Simulation summary

Q: What does PBE+D3(BJ) give for Sn3GeSe8 (C2/m)?
A: The volume is 24.7 A^3/atom.

Task: estimate the DFT-PBEsol result for ordered CuAl₀.₅Ga₀.₅O₂ (Imm2, #44) (-1% isotropic strain within the (001) plane).
Answer: volume 10.3 A^3/atom

Task: estimate the MACE-MPA-0 (machine-learned potential) result for Li₂LaAl (Fm3̄m, #225).
Answer: volume 21.0 A^3/atom

Q: What does DFT-PBEsol give for YAg2P2 (I4/mmm)?
A: The volume is 17.9 A^3/atom.

Task: estimate the DFT-PBE result for SnSi3Ge4 (P-43m) (-1% biaxial strain in the (001) plane).
Answer: volume 23.6 A^3/atom

Task: estimate the MACE-MPA-0 (machine-learned potential) result for FeCo₆Pt₇ (P4/mmm, #123) (-0.5% isotropic strain within the (001) plane).
Answer: volume 13.6 A^3/atom

Task: estimate the PBE+U result for NaCoF₄ (Pbcn, #60).
Answer: volume 13.0 A^3/atom

Task: estimate the DFT (LDA) result for rutile WO₂ (P4₂/mnm, #136).
Answer: volume 10.7 A^3/atom
When WO2 (P21/c) is measured, the volume is 11.09 Å³/atom (diffraction).

Q: What does MEAM (force field) give for Mn₂Fe₃ (Fmmm, #69) (-1.2% uniaxial strain parallel to [010])?
A: The volume is 11.9 A^3/atom.

Task: estimate the GFN1-xTB (tight binding) result for ordered W₀.₂₅Mo₀.₇₅S₀.₇₅Se₁.₂₅ (P3m1, #156) (remark: doubtful: it relaxed to a cell whose proportions differ from the given one's by over 8%).
Answer: volume 18.8 A^3/atom

Q: What does DFT-PBEsol give for LiAlH4 (I41/a) (+2% uniaxial strain along [001])?
A: The volume is 8.5 A^3/atom.
When unstrained LiAlH4 (P21/c) is measured, the volume is 11.47 Å³/atom (diffraction).

Task: estimate the MACE-MPA-0 (machine-learned potential) result for CrP (P6₃/mmc, #194).
Answer: volume 15.5 A^3/atom
In experiments on CrP (Pnma), the volume is 12.47 Å³/atom (diffraction).

Task: estimate the PET-OMat-S (machine-learned potential) result for ordered Ga₀.₅Al₀.₅P₀.₅Sb₀.₅ (Pmm2, #25).
Answer: volume 25.2 A^3/atom

Q: What does DFT-PBE give for CrMoN₂ (P3̄m1, #164) (62% unlike-species pairs, P3̄m1 ordering) (remark: doubtful: the cells may differ in a second way, such as a distortion that only some of them made, so their differences needn't come from the stated change)?
A: The volume is 9.2 A^3/atom.

Q: What does DFT-PBE give for SrSnO₂S (P4/mmm, #123) (at p = 3 GPa)?
A: The volume is 17.6 A^3/atom.

Task: estimate the GFN1-xTB (tight binding) result for ordered WS₁.₂₅Se₀.₇₅ (P3m1, #156).
Answer: volume 17.6 A^3/atom

Q: What does DFT-PBE give for rutile VO₂ (opposite spins on successive (110) layers)?
A: The volume is 10.0 A^3/atom.
As measured, VO2 (P42/mnm) has a volume of 9.77 Å³/atom (diffraction).

Q: What does DFT (r2SCAN) give for Y5Si3 (P63/mcm)?
A: The volume is 24.7 A^3/atom.

Task: estimate the DFT-PBE result for ordered Ge₀.₅Si₂.₅N₄ (R3̄m, #166).
Answer: volume 8.7 A^3/atom

Q: What does PET-OMAD-S (machine-learned potential) give for In₅N₂P₂As (I4̄m2, #119) (-1% isotropic strain within the (001) plane)?
A: The volume is 21.3 A^3/atom.

Q: What does MACE-MPA-0 (machine-learned potential) give for Na₂H₈AsPO₁₀ (Pm, #6) (at p = 9 GPa)?
A: The volume is 8.8 A^3/atom.

Task: estimate the DFT (r2SCAN) result for InSc2AlN4 (P2/m).
Answer: volume 11.0 A^3/atom

Task: estimate the PBE+D3(BJ) result for ordered W₀.₅Mo₀.₅OS (P6̄m2, #187) (+1% isotropic strain within the (0001) plane).
Answer: volume 14.5 A^3/atom

Task: estimate the PBE+U result for CsTi₃VO₉ (Pmn2₁, #31).
Answer: volume 13.1 A^3/atom

Task: estimate the rSCAN result for Pd₃Ag₃Sn₂ (Pmm2, #25).
Answer: volume 17.2 A^3/atom

Task: estimate the DFT (r2SCAN) result for Cu₂SnO₄ (I4̄2m, #121).
Answer: volume 12.3 A^3/atom

Q: What does PBEsol+D3 give for cubic CsHgCl₃ (Pm3̄m, #221) (+0.75% uniaxial strain parallel to [110])?
A: The volume is 29.5 A^3/atom.
Measurements on unstrained CsHgCl3 (Pm-3m) find a volume of 32.20 Å³/atom (diffraction).

Q: What does MACE-MPA-0 (machine-learned potential) give for WC-type NbN (P-6m2) (+3% biaxial strain in the (0001) plane)?
A: The volume is 11.4 A^3/atom.
When unstrained NbN (P-6m2) is measured, the volume is 10.44 Å³/atom (diffraction).

Task: estimate the DFT (LDA) result for ordered Cd₀.₇₅Hg₀.₂₅Te (P4̄3m, #215) (at p = 2 GPa).
Answer: volume 32.0 A^3/atom

Q: What does DFT-PBE give for Fe₂CoPd (P4/mmm, #123)?
A: The volume is 12.7 A^3/atom.

Q: What does PET-OMat-S (machine-learned potential) give for CdCu₂ (I4/mmm, #139)?
A: The volume is 14.8 A^3/atom.

Task: estimate the PET-OMat-S (machine-learned potential) result for MgZnNI (R3m, #160).
Answer: volume 17.5 A^3/atom